formula	symmetry	case	functional	remark	result	lab value
ordered Sn₀.₅Si₁.₅GeC	P3m1	-	DFT-r2SCAN	-	electronic density of states near the Fermi level (within about 0.4 eV) 0.095 states/eV per atom	-
ordered Cd₀.₄Hg₀.₆Se₀.₄Te₀.₆ (010) surface	Cm	9.2 Å thick film	PBE+D4	-	computed minimum direct band gap 1.047 eV	-
TiSnSrBaO₆	F4̄3m	-	RPBE	doubtful: the cell and its end members may not have kept one structure	mixing enthalpy with respect to Fm3̄m Ba₂SnTiO₆ and Fm3̄m Sr₂SnTiO₆ 4.888 meV atom⁻¹	-
monoclinic TiO (100) surface	-	16.7 Å thick film	SevenNet-0 (machine-learned potential)	-	surface formation energy 1.15 J m⁻²	-
Si₃H	-	neutral vacancy on the silicon sublattice (site 3 of 3) in a sheet, calculated in a cell of 32 atoms	DFT-PBEsol	-	electron work function 4.69 eV	-
ordered Ba₀.₅Sr₀.₅F₂ (112̄0) surface	R3̄m	8.6 Å thick film	HSE06@PBE	-	computed VBM–CBM gap 7.46 eV	-
wurtzite AlN (101̄0) surface	-	13.5 Å thick film	DFT (LDA)	-	VBM depth below vacuum 5.95 eV	AlN (P63mc): ionisation energy 9.5 eV (air-exposed epitaxial film, unchanged after sputter and anneal, synchrotron ARUPS)
CdAg₃ (0001) surface	P6₃/mmc	9.5 Å thick film	DFT-PBEsol	-	electron work function 4.63 eV	-
In2GaAsSb2	P3m1	(11-20) surface, 6.7 Å film	PET-MAD-S 1.6 (machine-learned potential)	-	surface formation energy 0.53 J m⁻²	-
wurtzite GaN	P63mc	(10-10) surface, 11.0 Å film	HSE06@PBE	-	VBM depth below vacuum 6.53 eV	GaN (P63mc): ionisation energy 7.5 eV (p-type; sum of electron affinity and band gap)
NaCl-type HfC (001) surface	-	18.4 Å thick film	DFT-PBEsol	-	computed VBM–CBM gap 0.00 eV	-
GaIn₂As₂Sb (010) surface	Imm2	12.9 Å thick film	HSE06+D3(BJ)	-	computed VBM–CBM gap 1.15 eV	-
ordered CaTe₀.₅Se₀.₅	P4/mmm	-	LAK	-	incompressibility 47 GPa	-
CoVSi (010) surface	Pnma	3.5 Å thick film	MACE-MPA-0 (machine-learned potential)	-	surface formation energy 2.35 J m⁻²	-
ordered W₀.₂₅Mo₀.₇₅SSe	P3m1	neutral vacancy on the selenium sublattice (site 1 of 4), calculated in a cell of 36 atoms	DFT-r2SCAN	-	computed largest energy gap near the Fermi level 0.450 eV; computed ε(lowest unoccupied) − ε(highest occupied) 0.450 eV	-
InP₃O₉	Cc	-	DFT-PBE	-	formation energy from the elements -2.08 eV/atom	-
PtCdAl2	P-3m1	(10-10) surface, 10.7 Å film	DFT-PBE	-	electronic density of states near the Fermi level (within about 0.2 eV) 0.369 states/eV per atom	-
Ga₂YN₃	P3m1	gallium-site zinc (site 2 of 2), substitution level 1/8	DFT-r2SCAN	-	net spin magnetic moment per cell 1 Bohr magnetons; largest atomic spin magnetic moment 0.184 Bohr magnetons	-
Cu₂Cr₆CN	Fm3̄m	-	DFT-PBE	doubtful: the average over energy may be far from the value at the Fermi level itself, and can even change the other way	electronic density of states near the Fermi level (within about 0.4 eV) 1.288 states/eV per atom	-
InAlSc₄N₆	Cm	-	PET-MAD-S 1.6 (machine-learned potential)	-	V/N 11.1 Å3/atom	-
β-HgS	-	-	HSE06+D3(BJ)	-	computed largest energy gap near the Fermi level 0.528 eV; computed ε(lowest unoccupied) − ε(highest occupied) 0.528 eV	HgS (F-43m): optical gap 0.54 eV (film, absorption edge from transmission and reflection)
ordered ZnSn₀.₅Ge₀.₅N₂	Pc	germanium-site antimony, substitution level 1/4	DFT-PBE	-	substitution energy E_sub 2.42 eV	-
CsHSO₄	P2₁/c	cesium-site rubidium, substitution level 1/4	DFT-PBEsol	-	computed largest energy gap near the Fermi level 5.663 eV; computed ε(lowest unoccupied) − ε(highest occupied) 5.663 eV	-
hexagonal diamond Si (101̄0) surface	-	H-capped slab of thickness 10.0 Å	DFT-PBEsol	-	VBM depth below vacuum 4.54 eV	-